Simulation summary

* tetragonal Co2As (space group I4/mmm): LDA mean atomic volume 12.2 A^3/atom; vs experiment: Co2As (P-62m): volume = 12.40 Å³/atom (diffraction)
* tetragonal NiFe2W (space group P4/mmm): r2SCAN magnetic moment 0.51 μ_B/atom
* monoclinic Ru2CuNi2Co2 (space group Pm): PBEsol mean atomic volume 11.5 A^3/atom
* orthorhombic Mo4W4Nb3Ta3 (space group Amm2), Amm2 order with 33% unlike pairs: r2SCAN DOS within ~0.4 eV of EF 0.610 states/eV per atom, relative energy vs. Cmmm ordering -2.696 meV per atom